First-principles data

1. tetragonal Al$_2$SbP in #122: HSE06 theoretical E$_g$ 1.80 eV
2. LiGaS2 in Pna21: HSE06 theoretical minimum direct band gap 4.25 eV [experiment: band gap = 4.15 eV]
3. rhombohedral BiNi$_4$O$_8$ (bismuth nickel oxide) in #166, (01$\bar{1}$2) surface plane: r2SCAN surface energy 0.64 J/m^2
4. AgSbTe in Pnma: r2SCAN+rVV10 ρ 6.04 g/cm^3, energy above the convex hull of competing phases 62 meV/atom, cohesive energy per atom 2.82 eV/atom
5. trigonal CoThI (cobalt thorium iodide) in #164: r2SCAN+rVV10 net magnetic moment μ 0.00 μ_B/atom
6. CePd₂Sn₂ in P2₁/m: r2SCAN average volume per atom 22.5 Å³/atom
7. hexagonal Ba$_3$GdRu$_2$O$_9$ (barium gadolinium ruthenium oxide) in #194: r2SCAN average volume per atom 14.8 Å³/atom [experiment: volume = 14.73 Å³/atom (diffraction)]
8. triclinic Mn$_5$Ti(PO$_4$)$_6$ in #1: r2SCAN+U (remark: the magnetic order is undecided) net magnetic moment μ 0.36 μ_B/atom
9. orthorhombic intermetallic RaSn in #63: r2SCAN net magnetic moment μ 0.00 μ_B/atom
10. CaGeTe2 in P4/mmm: r2SCAN+rVV10 net magnetic moment μ 0.00 μ_B/atom
11. NaCu3Ni4O12 in Im-3: r2SCAN ρ 5.99 g/cm^3, energy above the convex hull of competing phases 61 meV/atom, cohesive energy per atom 4.17 eV/atom, DOS at the Fermi level 0.31 per eV per atom
12. monoclinic intermetallic V$_3$W$_2$ in #12, spin-unpolarized: r2SCAN bulk modulus 242 GPa
13. monoclinic Cu2GeS3 in Cc: r2SCANh theoretical E$_g$ 1.16 eV [experiment: band gap = 1.65 eV (powder, 295 K, quantum-efficiency edge)]
14. triclinic Hf$_7$SiO$_{16}$(011) surface in #1: r2SCAN surface energy 1.29 J/m^2
15. tetragonal Fe$_3$B in #82: r2SCAN average volume per atom 9.9 Å³/atom
16. LiInSi$_2$O$_6$ clinopyroxene: HSE06 theoretical minimum direct band gap 5.93 eV
17. orthorhombic CdBe$_2$Se$_3$ (cadmium beryllium selenide) in #36: r2SCAN+rVV10 ρ 5.05 g/cm^3, cohesive energy per atom 3.72 eV/atom
18. orthorhombic La$_4$Ni$_3$Ge (lanthanum nickel germanide) in #25: r2SCAN bulk modulus 59 GPa
19. Ti4CrGe3 in P-31m: r2SCAN bulk modulus 130 GPa
20. Au2GaAlS4 in I-4: HSE06 net magnetic moment μ 0.00 μ_B/atom
21. cubic Cu$_2$CoO$_4$ (copper cobalt oxide) in #227: r2SCAN average volume per atom 9.9 Å³/atom
22. monoclinic Ti$_2$GeSi in #11: r2SCAN bulk modulus 145 GPa
23. cubic Mg$_3$ZnS$_4$ (magnesium zinc sulfide) in #215: the RPA on formation and cohesion (on r2SCAN's orbitals) E$_{coh}$ (RPA) 3.55 eV/atom, formation energy from exact exchange plus RPA correlation (EXX+RPA) -1.532 eV/atom
24. tetragonal ZrNi$_4$As$_2$ (zirconium nickel arsenide) in #136, (110) surface plane: r2SCAN surface energy 1.63 J/m^2